- In2GaSe3 (P1, triclinic), Cd(Ga) center (site 2 of 2), 1/6 substitution: PBE+D3(BJ) calculated widest gap near the Fermi level 0.274 eV, calculated gap between filled and empty levels 0.000 eV
- Sn3S5Se (P3m1, trigonal), Te(S) center (site 1 of 5), 1/20 substitution: HSE06@PBE calculated widest gap near the Fermi level 1.375 eV, calculated gap between filled and empty levels 1.375 eV
- ordered Ga0.5Al0.5As (P1, triclinic), V(Ga)[0] center (site 3 of 3), 36-site supercell: HSEsol calculated widest gap near the Fermi level 1.462 eV, calculated gap between filled and empty levels 0.000 eV
- CuGaSSe (Cc, monoclinic), V(S)[0] center, +0.75% biaxial strain in the (001) plane ({001} in the parent tetragonal cell), 32-atom supercell: HSE03 calculated widest gap near the Fermi level 1.314 eV, calculated gap between filled and empty levels 1.314 eV [measured: undoped CuGaSSe (I-42d): band gap 2.08 eV (experimental value quoted from Samanta)]
- Mg3CdTe4 (P-43m), neutral Te interstitial, 32-atom cell: mBJ calculated widest gap near the Fermi level 2.296 eV, calculated gap between filled and empty levels 2.296 eV [measured: Mg3CdTe4 (alloy, F-43m): band gap 2.8 eV (film)]
- α-silicon nitride, O(N) center (site 2 of 4), 1/16 substitution: SCAN calculated widest gap near the Fermi level 4.388 eV, calculated gap between filled and empty levels 0.000 eV [measured: undoped Si3N4 (P31c): optical gap 5.6 eV (powder, diffuse reflectance edge)]
- ordered HfS0.5Se1.5 (P-3m1, trigonal): r2SCAN meta-GGA calculated widest gap near the Fermi level 0.868 eV, calculated gap between filled and empty levels 0.868 eV [measured: HfS0.5Se1.5 (alloy, P-3m1): band gap 1.35 eV (300 K, optical absorption edge)]
- ordered Mg0.5Zn0.5O (P-4m2, tetragonal), V(O)[0] center, 32-site supercell: r2SCANh calculated widest gap near the Fermi level 3.298 eV, calculated gap between filled and empty levels 3.298 eV [measured: Mg0.5Zn0.5O (alloy): band gap 4.5 eV (film, metastable solid solution)]
- MnNi3F8 (P2/m, monoclinic): HSE06 hybrid DFT calculated widest gap near the Fermi level 4.133 eV, calculated gap between filled and empty levels 4.133 eV, largest spin moment on one atom 4.613 μB
- MoSeTe (R3m, rhombohedral): r2SCAN meta-GGA calculated widest gap near the Fermi level 0.805 eV, calculated gap between filled and empty levels 0.805 eV
- calcite-type gallium borate (R-3c, rhombohedral), B(Ga)[0] center, 40-site supercell: HSE06@PBE calculated widest gap near the Fermi level 5.203 eV, calculated gap between filled and empty levels 5.203 eV
- ordered Si0.5Ge0.5 (Pmma, orthorhombic), Si(Ge)[0] center, 32-atom supercell under -1.2% (100) biaxial strain ({110} of the parent cubic lattice): revTPSS calculated widest gap near the Fermi level 0.306 eV, calculated gap between filled and empty levels 0.306 eV [measured: Si0.5Ge0.5 (alloy, amorphous): optical gap 1.43 eV (film, hydrogenated a-Si,Ge:H, about 50 at.% Ge, magnetron sputtered, Tauc plot)]
- GeSi5 (P-1, triclinic): PBE0@PBE calculated widest gap near the Fermi level 1.780 eV, calculated gap between filled and empty levels 1.780 eV
- GaB$_5$As$_6$ (Pmm2), zinc dopant on a boron site (site 3 of 3), 1 of 10 replaced: PBEsol+D3(BJ) calculated widest gap near the Fermi level 0.271 eV, calculated gap between filled and empty levels 0.000 eV
- InAl5N6 (Cm): PBE+D3 calculated widest gap near the Fermi level 2.773 eV, calculated gap between filled and empty levels 2.773 eV
- AgCd2CCl (P4mm, tetragonal): r2SCAN meta-GGA calculated widest gap near the Fermi level 1.265 eV, calculated gap between filled and empty levels 1.265 eV
- Hf3ZrS5Se3 (Cm), neutral Se vacancy (site 1 of 3), 24-atom cell: HSE06+D3(BJ) (remark: doubtful: the moment doesn't fit the electron count, so bands are partly filled on this k-mesh) calculated widest gap near the Fermi level 0.222 eV, calculated gap between filled and empty levels 0.000 eV, net spin moment of the cell 1 μB, largest spin moment on one atom 0.098 μB
- manganese aluminate spinel (Fd-3m, cubic), V(Al)[0] center, 28-site supercell: GGA-PBE calculated widest gap near the Fermi level 1.558 eV, calculated gap between filled and empty levels 0.000 eV
- Hf2SnS6, isolated sheet: RPBE calculated widest gap near the Fermi level 1.188 eV, calculated gap between filled and empty levels 1.188 eV
- La2Ti2SiO9 (C2/m, monoclinic), Si(Ti)[0] center (site 1 of 2), 28-site supercell: r2SCAN+rVV10 calculated widest gap near the Fermi level 3.402 eV, calculated gap between filled and empty levels 3.402 eV
- CdZn3SeSTe2 (Cm, monoclinic), Cl(S) center, 1/4 substitution: GGA-PBE calculated widest gap near the Fermi level 0.749 eV, calculated gap between filled and empty levels 0.000 eV
- Zr2TiSnN4Cl4 (Fmm2, orthorhombic), Zr(i)[0] center, 36-site supercell: HSEsol calculated widest gap near the Fermi level 1.234 eV, calculated gap between filled and empty levels 1.234 eV
- CdHgSTe (P2), P substituting for Te (next to 2 Cd and 2 Hg), 1 in 6: GGA-PBE calculated widest gap near the Fermi level 0.575 eV, calculated gap between filled and empty levels 0.000 eV
- WMoS3Se (P3m1, trigonal): vdW-DF calculated widest gap near the Fermi level 0.822 eV, calculated gap between filled and empty levels 0.822 eV
- ordered Sc0.8In0.2N (C2/m, monoclinic): DFT-LDA calculated widest gap near the Fermi level 0.641 eV, calculated gap between filled and empty levels 0.641 eV
- In2AlGaO6 (R3, rhombohedral), Al(In)[0] center (site 2 of 2), 40-site supercell: DFT-LDA calculated widest gap near the Fermi level 1.887 eV, calculated gap between filled and empty levels 1.887 eV
- ordered AlAs0.25Sb0.75 (Cm, monoclinic), Sb(As)[0] center, 32-site supercell: PBE+D3 calculated widest gap near the Fermi level 1.051 eV, calculated gap between filled and empty levels 1.051 eV
- SiO2 (Ima2): HSE03 calculated widest gap near the Fermi level 7.144 eV, calculated gap between filled and empty levels 7.144 eV [measured: SiO2 (phase not stated): band gap 9.0 eV (300 K)]
- gamma-HAlO2 (Cmc21, orthorhombic), V(H)[0] center, 32-site supercell: vdW-DF-C09 calculated widest gap near the Fermi level 5.093 eV, calculated gap between filled and empty levels 0.000 eV
- AlP (aluminum phosphide) (Imm2, orthorhombic), P(Al)[0] center, 32-atom supercell at -1% (110) epitaxial strain: PBEsol+D3(BJ) calculated widest gap near the Fermi level 0.897 eV, calculated gap between filled and empty levels 0.000 eV [measured: undoped AlP (F-43m): band gap 2.52 eV (0 K, indirect)]
- cubic barium zirconate: GGA-PBE calculated widest gap near the Fermi level 3.130 eV, calculated gap between filled and empty levels 3.130 eV [measured: band gap 5.3 eV (cubic perovskite)]
- TiO2 (Fd-3m): GGA-PBE calculated widest gap near the Fermi level 3.230 eV, calculated gap between filled and empty levels 3.230 eV [measured: TiO2 (anatase, I41/amd): band gap 3.2 eV]